First-principles data

When K2Ge2Si2O7 [P-3m1, No. 164] is calculated with SevenNet-0 (machine-learned potential) (remark: without LO-TO splitting), the ω_max(Γ) is 1018 cm⁻¹.
When Cd2AsCl [P3m1, No. 156] (-1% uniaxial strain along [0001]) is calculated with PBEsol (remark: without LO-TO splitting), the ω_max(Γ) is 213 cm⁻¹.
We ran PET-OMAD-S (machine-learned potential) on the lead cadmium tin selenide Pb2Cd2SnSe5 [R3m, No. 160] (remark: without LO-TO splitting) and found that its ω_max(Γ) is 155 cm⁻¹.
When the tin zinc oxide Sn2Zn3O5 [R3m, No. 160] is calculated with MACE-MPA-0 (machine-learned potential) (remark: without LO-TO splitting), the ω_max(Γ) is 533 cm⁻¹.
When intermetallic Au3Pd2Cu2Al2 [P3m1, No. 156] is calculated with SevenNet-0 (machine-learned potential) (remark: without LO-TO splitting), the ω_max(Γ) is 250 cm⁻¹.
We ran PBE on the hafnium zirconium niobium nitride HfZrNbN3 [P3m1, No. 156] (remark: without LO-TO splitting) and found that its ω_max(Γ) is 524 cm⁻¹.
When the indium nitride InN is calculated with PBEsol (remark: without LO-TO splitting), the ω_max(Γ) is 561 cm⁻¹. When InN (F-43m) is measured, the highest zone-centre phonon is 457 cm⁻¹ (film, Raman scattering).
We ran PBEsol on NiAs-type TiAs (+1.6% biaxial strain in the (0001) plane, other dimensions held) (remark: without LO-TO splitting) and found that its ω_max(Γ) is 266 cm⁻¹.
We ran PBEsol on Al4PAs2Sb [Pmm2] (remark: without LO-TO splitting) and found that its ω_max(Γ) is 413 cm⁻¹.
When Ga2In2SSe3 [P3m1, No. 156] (+1.5% biaxial strain in the (0001) plane) is calculated with PET-OMat-S+D3(BJ) (machine-learned potential) (remark: without LO-TO splitting), the ω_max(Γ) is 279 cm⁻¹.
We ran r2SCAN+rVV10 on B1 TaC (-3% biaxial strain in the (001) plane) (remark: without LO-TO splitting) and found that its ω_max(Γ) is 647 cm⁻¹.
We ran MACE-MPA-0 (machine-learned potential) on KYHf2O6 [Amm2] (remark: without LO-TO splitting) and found that its ω_max(Γ) is 776 cm⁻¹.